Simulation summary

* Cd3PtGa3Ge2 (P-62m), at 6 GPa: HSE06 (remark: doubtful) density of states within about 0.2 eV of the Fermi energy 0.248 states/eV per atom
* VMoCo$_{8}$ (P4/m): PBEsol transverse acoustic velocity v$_{T}$ in polycrystalline form 3.476 km s⁻¹, Debye temperature from elastic wave velocities 521.5 K
* Al$_{6}$Sn$_{5}$ (R$\bar{3}$c): MACE-MPA-0 (machine-learned potential) atomic volume 25.8 Å^3/atom
* β-InSe (P63/mmc), -1% uniaxial strain along [0001]: r2SCAN+D3(BJ) average transverse strain 0.139 %
* Ti$_{3}$GeO (Pm$\bar{3}$m): r2SCAN atomic volume 13.7 Å^3/atom
* PdAs2O6 (P-31m), -1% biaxial strain in the (10-10) plane: r2SCAN density of states within about 0.2 eV of the Fermi energy 0.437 states/eV per atom, strain-induced change in total energy 1.880 meV/atom, average in-plane stress (tensile positive) -2.543 GPa
* C$_{6}$H$_{22}$Br$_{4}$N$_{2}$Sn (P$\bar{1}$): PET-MAD-S 1.6+D3(BJ) (machine-learned potential) bulk modulus B$_{0}$ 12 GPa
* VZrPtS6 (P3m1), on the lattice of HfZrPtS6: LDA density of states within about 0.2 eV of the Fermi energy 0.394 states/eV per atom, degree of spin polarisation around E$_{F}$ 77.60 %, maximum local spin moment 1.180 μ_B
* Cd5HgSTe5 (Pmm2): PBEsol atomic volume 32.2 Å^3/atom
* HgAl$_{2}$Po$_{4}$ (I$\bar{4}$), (001) biaxial strain, ε$_{∥}$ = +3%, ε$_{⊥}$ = 0: HSE12s computed energy gap 0.80 eV
* CaYZn$_{2}$Ga$_{2}$ (P$\bar{3}$m1): LDA (remark: doubtful: it includes the strain energy of another functional's geometry) formation enthalpy -0.53 eV atom⁻¹
* NiPd$_{2}$CuSn$_{4}$ (C2/m), +1.2% [001] uniaxial strain: HSE06 density of states within about 0.2 eV of the Fermi energy 0.326 states/eV per atom, strain-induced change in total energy 0.492 meV/atom, longitudinal stress in uniaxial tension (+) or compression (−) 0.525 GPa
* Ni$_{3}$B$_{2}$ (P4/mbm), P = 6 GPa: PBEsol density of states within about 0.2 eV of the Fermi energy 0.631 states/eV per atom
* Cs$_{2}$InSb (P2$_{1}$/m), +0.5% [010] uniaxial strain: revTPSS (remark: doubtful) electron band mass 1.00 m₀
* Ca$_{2}$Pd$_{6}$B (Fm$\bar{3}$m): PET-MAD-S 1.6 (machine-learned potential) (remark: without LO-TO splitting) highest-frequency Γ mode without LO–TO splitting 507 1/cm
* SnPb$_{2}$Si$_{13}$ (P$\bar{4}$2m): MACE-MPA-0 (machine-learned potential) C44 34.52 GPa, Poisson's ratio from the Hill-averaged bulk and shear moduli 0.309, longitudinal sound velocity v$_{l}$ (polycrystalline) 5.212 km s⁻¹, transverse acoustic velocity v$_{T}$ in polycrystalline form 2.738 km s⁻¹, Debye temperature from elastic wave velocities 318.1 K
* Nb$_{2}$MoNi (Fm$\bar{3}$m): PBEsol density of states within about 0.2 eV of the Fermi energy 1.182 states/eV per atom, average v$_{F}$ 3.284 10⁵ m/s
* Sn6Se5Te (P-3m1), on the lattice of Pb6Se5Te: PBEsol computed energy gap 0.00 eV
* C$_{8}$H$_{4}$N$_{2}$S$_{2}$ (P2$_{1}$/c), P = 6 GPa: M08-SO computed smallest direct gap 5.904 eV
* NaBe2Zn2P3 (R3m), R3m order with 67% unlike pairs: HLE16 electron band mass 0.45 m₀
* SbPbF$_{7}$ (P$\bar{1}$): r2SCAN+rVV10 atomic volume 13.5 Å^3/atom
* Hf$_{3}$Pt$_{5}$ (Pbam): r2SCAN+rVV10 (remark: doubtful: it includes the strain energy of another functional's geometry) formation enthalpy -1.13 eV atom⁻¹
* orthorhombic-I ZrO$_{2}$ (Pbca), (001) plane strained biaxially by -1.6%: PBEsol atomic volume 10.9 Å^3/atom; vs measured: unstrained ZrO2 (P21/c): volume 11.72 Å³/atom (diffraction)
* Ti$_{3}$Pt$_{12}$Cu (P4/mmm), using the Mn$_{3}$Pt$_{12}$Cu cell parameters: SevenNet-0 (machine-learned potential) C44 60.57 GPa, Poisson's ratio from the Hill-averaged bulk and shear moduli 0.393, longitudinal sound velocity v$_{l}$ (polycrystalline) 4.203 km s⁻¹, transverse acoustic velocity v$_{T}$ in polycrystalline form 1.764 km s⁻¹, Debye temperature from elastic wave velocities 239.9 K